{"compound": "trigonal Pt₂Cu", "space_group": "No. 164", "method": "r2SCAN+rVV10", "atomic volume [Å3/atom]": 14.0}
{"compound": "davemaoite (CaSiO₃)", "space_group": "No. 221", "method": "r2SCAN", "atomic volume [Å3/atom]": 9.1, "measured": "CaSiO3 (P-1): volume 13.23 Å³/atom (diffraction)"}
{"compound": "trigonal Hf₂Bi₂N", "space_group": "No. 164", "method": "r2SCAN", "atomic volume [Å3/atom]": 21.9}
{"compound": "orthorhombic MgVOsIr", "space_group": "No. 51", "method": "r2SCAN", "atomic volume [Å3/atom]": 14.2}
{"compound": "tetragonal In₂GaAlP₄", "space_group": "No. 82", "method": "r2SCAN+rVV10", "atomic volume [Å3/atom]": 22.7}
{"compound": "CaCu2In", "space_group": "Fm-3m", "method": "r2SCAN", "atomic volume [Å3/atom]": 18.3}
{"compound": "rhombohedral KBa₈Cu₈P₈", "space_group": "No. 160", "method": "r2SCAN+rVV10", "atomic volume [Å3/atom]": 24.6}
{"compound": "triclinic CsAuSn₁₅Te₁₅", "space_group": "No. 1", "method": "r2SCAN+rVV10", "atomic volume [Å3/atom]": 32.2}
{"compound": "rhombohedral CrTiN₂", "space_group": "No. 166", "method": "r2SCAN", "atomic volume [Å3/atom]": 9.2}
{"compound": "NaLi6V8B18F2", "space_group": "P3m1", "method": "r2SCAN", "atomic volume [Å3/atom]": 9.6}
{"compound": "tetragonal Cu₄MgBeSi₂Te₈", "space_group": "No. 81", "method": "r2SCAN+rVV10", "atomic volume [Å3/atom]": 26.1}
{"compound": "Hf4N4PoTe", "space_group": "P2/c", "method": "HSEsol", "atomic volume [Å3/atom]": 18.4}